First-principles data

Calculations on zinc-blende ZnS (F-43m) (+1.2% biaxial strain in the (001) plane) with PBEsol on HSE06 bands+SOC yield an isotropically averaged electron mobility μ$_{e}$ at 300 K of 448.7 cm²/Vs, a 300 K electron mobility averaged within the strain plane of 450.0 cm²/Vs, an out-of-plane electron mobility at 300 K under in-plane strain of 446.0 cm²/Vs, an isotropically averaged hole mobility (T = 300 K) of 57.82 cm²/Vs, a hole mobility at 300 K averaged over directions in the strained plane of 52.55 cm²/Vs and a mobility of holes along the normal to the strained plane at T = 300 K of 68.34 cm²/Vs. Experimentally, unstrained ZnS (cubic, F-43m) has a hole mobility of 0.001 m²/(V s) (298 K). Experimentally, unstrained ZnS (zincblende, F-43m) has an electron mobility of 0.014 m²/(V s) (293 K). Calculations on zinc-blende CdS (F-43m) (+0.75% biaxial strain in the (110) plane) with PBEsol on HSE06 bands+SOC yield an isotropically averaged electron mobility μ$_{e}$ at 300 K of 385.4 cm²/Vs, a 300 K electron mobility averaged within the strain plane of 390.1 cm²/Vs, an out-of-plane electron mobility at 300 K under in-plane strain of 375.9 cm²/Vs, an isotropically averaged hole mobility (T = 300 K) of 34.86 cm²/Vs, a hole mobility at 300 K averaged over directions in the strained plane of 24.27 cm²/Vs and a mobility of holes along the normal to the strained plane at T = 300 K of 56.05 cm²/Vs. In experiments on unstrained CdS (sphalerite, F-43m), the electron mobility is 20 cm²/(V s). In experiments on unstrained CdS (wurtzite, P63mc), the hole mobility is 50 cm²/(V s) (300 K). Calculations on zincite (zinc monoxide) with PBEsol on HSE06 bands+SOC yield an isotropically averaged electron mobility μ$_{e}$ at 300 K of 302.4 cm²/Vs, a μ$_{e}$,ab (300 K) of 324.4 cm²/Vs and a c-axis component of the electron mobility tensor at 300 K of 258.4 cm²/Vs. In the lab, it shows an electron mobility of 200 cm²/(V s) (zincite, lattice mobility), an electron mobility of 150 cm²/(V s) (wurtzite, single crystal, in the basal plane, 300 K, Hall mobility) and an electron mobility of 96 cm²/(V s) (hexagonal, single crystal, 6.6e+17 carriers per cm³, along c, Hall mobility, hydrothermal, n-type). Calculations on GaBP$_{2}$ (P$\bar{4}$m2) (-1% isotropic strain within the (001) plane) with PBEsol on HSE06 bands+SOC yield an isotropically averaged electron mobility μ$_{e}$ at 300 K of 1231 cm²/Vs, an out-of-plane electron mobility at 300 K under in-plane strain of 1854 cm²/Vs, an isotropically averaged hole mobility (T = 300 K) of 647.3 cm²/Vs and a hole mobility at 300 K averaged over directions in the strained plane of 597.7 cm²/Vs. With PBEsol on HSE06 bands+SOC, we obtain for 2H-SnS2 (P-3m1) (-2% biaxial strain in the (0001) plane) an isotropically averaged electron mobility μ$_{e}$ at 300 K of 75.49 cm²/Vs, a 300 K electron mobility averaged within the strain plane of 83.46 cm²/Vs, an out-of-plane electron mobility at 300 K under in-plane strain of 59.55 cm²/Vs, an isotropically averaged hole mobility (T = 300 K) of 28.10 cm²/Vs, a hole mobility at 300 K averaged over directions in the strained plane of 36.69 cm²/Vs and a mobility of holes along the normal to the strained plane at T = 300 K of 10.92 cm²/Vs. As measured, unstrained SnS2 (P-3m1) has an electron mobility of 50 cm²/(V s) (single crystal). With PBEsol on HSE06 bands+SOC, we obtain for dipotassium telluride (Fm$\bar{3}$m) (-1% isotropic strain within the (001) plane) an isotropically averaged electron mobility μ$_{e}$ at 300 K of 68.56 cm²/Vs, a 300 K electron mobility averaged within the strain plane of 68.39 cm²/Vs and an out-of-plane electron mobility at 300 K under in-plane strain of 68.89 cm²/Vs. With PBEsol on HSE06 bands+SOC, we obtain for InAlP$_{2}$ (P$\bar{4}$m2) an isotropically averaged electron mobility μ$_{e}$ at 300 K of 307.7 cm²/Vs, a μ$_{e}$,ab (300 K) of 245.7 cm²/Vs, a c-axis component of the electron mobility tensor at 300 K of 431.6 cm²/Vs, an isotropically averaged hole mobility (T = 300 K) of 183.2 cm²/Vs, a basal-plane μ$_{p}$ at 300 K of 184.8 cm²/Vs and a hole drift mobility μ$_{p}$ (∥ c, T = 300 K) of 180.2 cm²/Vs. In the lab, Al0.5In0.5P (alloy, F-43m) shows an electron mobility of 400 cm²/(V s) (1e+17 carriers per cm³, 300 K, n-type, Se-doped). Calculations on LiPN2 (I-42d) (-1% uniaxial strain along [100]) with PBEsol on HSE06 bands+SOC yield an isotropically averaged electron mobility μ$_{e}$ at 300 K of 307.2 cm²/Vs, an electron mobility parallel to the applied stress at 300 K of 305.6 cm²/Vs and a mean transverse electron mobility (⊥ to the loading axis, 300 K) of 308.0 cm²/Vs. With PBEsol on HSE06 bands+SOC, we obtain for ZnSiN2 (P3m1) (+1% biaxial strain in the (10-10) plane) an isotropically averaged electron mobility μ$_{e}$ at 300 K of 455.8 cm²/Vs, a 300 K electron mobility averaged within the strain plane of 449.7 cm²/Vs, an out-of-plane electron mobility at 300 K under in-plane strain of 468.0 cm²/Vs, an isotropically averaged hole mobility (T = 300 K) of 37.07 cm²/Vs, a hole mobility at 300 K averaged over directions in the strained plane of 19.51 cm²/Vs and a mobility of holes along the normal to the strained plane at T = 300 K of 72.20 cm²/Vs. Calculations on MgZnO$_{2}$ (P$\bar{6}$m2) (-1% isotropic strain within the (0001) plane) with PBEsol on HSE06 bands+SOC yield an isotropically averaged electron mobility μ$_{e}$ at 300 K of 178.9 cm²/Vs, a 300 K electron mobility averaged within the strain plane of 187.5 cm²/Vs and an out-of-plane electron mobility at 300 K under in-plane strain of 161.7 cm²/Vs. With PBEsol on HSE06 bands+SOC, we obtain for Sc$_{2}$InN$_{3}$ (I4/mmm) an isotropically averaged electron mobility μ$_{e}$ at 300 K of 312.6 cm²/Vs, a μ$_{e}$,ab (300 K) of 468.7 cm²/Vs, a c-axis component of the electron mobility tensor at 300 K of 0.315 cm²/Vs, an electron mobility parallel to the applied stress at 300 K of 0.315 cm²/Vs, a mean transverse electron mobility (⊥ to the loading axis, 300 K) of 468.7 cm²/Vs and a hole drift mobility μ$_{p}$ (∥ c, T = 300 K) of 2.332 cm²/Vs. With PBEsol on HSE06 bands+SOC, we obtain for CuAu-ordered GaAlN$_{2}$ an isotropically averaged electron mobility μ$_{e}$ at 300 K of 944.1 cm²/Vs, a μ$_{e}$,ab (300 K) of 1008 cm²/Vs, a c-axis component of the electron mobility tensor at 300 K of 816.6 cm²/Vs, an isotropically averaged hole mobility (T = 300 K) of 63.26 cm²/Vs, a basal-plane μ$_{p}$ at 300 K of 67.36 cm²/Vs and a hole drift mobility μ$_{p}$ (∥ c, T = 300 K) of 55.06 cm²/Vs. Experiment gives Al0.5Ga0.5N (alloy, P63mc) an electron mobility of 33.6 cm²/(V s) (film, doped, 1.4e+18 carriers per cm³, 295 K, Hall mobility, van der Pauw Hall effect) and an electron mobility of 74 cm²/(V s) (film, 4.4e+18 carriers per cm³, n-type, Si-In co-doped). Experiment gives Al0.5Ga0.5N (alloy, wurtzite, P63mc) a hole mobility of 2.7 cm²/(V s) (film, 2.2e+17 carriers per cm³, p-type, Mg-doped, on AlN/sapphire template). Calculations on BeZnS$_{2}$ (P$\bar{4}$m2) with PBEsol on HSE06 bands+SOC (remark: doubtful) yield an isotropically averaged electron mobility μ$_{e}$ at 300 K of 151.1 cm²/Vs, a μ$_{e}$,ab (300 K) of 121.1 cm²/Vs, a c-axis component of the electron mobility tensor at 300 K of 211.0 cm²/Vs, an electron mobility parallel to the applied stress at 300 K of 121.1 cm²/Vs, a mean transverse electron mobility (⊥ to the loading axis, 300 K) of 166.1 cm²/Vs and an isotropically averaged hole mobility (T = 300 K) of 87.89 cm²/Vs. With PBEsol on HSE06 bands+SOC, we obtain for zinc-blende GaSb (F-43m) (-2.4% biaxial strain in the (001) plane) an isotropically averaged electron mobility μ$_{e}$ at 300 K of 1748 cm²/Vs, a 300 K electron mobility averaged within the strain plane of 1732 cm²/Vs, an out-of-plane electron mobility at 300 K under in-plane strain of 1780 cm²/Vs, an isotropically averaged hole mobility (T = 300 K) of 4108 cm²/Vs, a hole mobility at 300 K averaged over directions in the strained plane of 5040 cm²/Vs and a mobility of holes along the normal to the strained plane at T = 300 K of 2244 cm²/Vs. In experiments on unstrained GaSb (cubic, F-43m), the electron mobility is 5000 cm²/(V s) (300 K). In experiments on unstrained GaSb (zincblende, F-43m), the hole mobility is 1000 cm²/(V s). Calculations on ScInN$_{2}$ (P3m1) (+3.6% isotropic strain within the (0001) plane) with PBEsol on HSE06 bands+SOC yield an isotropically averaged electron mobility μ$_{e}$ at 300 K of 399.2 cm²/Vs, a 300 K electron mobility averaged within the strain plane of 379.4 cm²/Vs and an out-of-plane electron mobility at 300 K under in-plane strain of 438.7 cm²/Vs. With PBEsol on HSE06 bands+SOC, we obtain for antiperovskite Sr$_{3}$NSb an isotropically averaged electron mobility μ$_{e}$ at 300 K of 142.4 cm²/Vs and an isotropically averaged hole mobility (T = 300 K) of 148.3 cm²/Vs.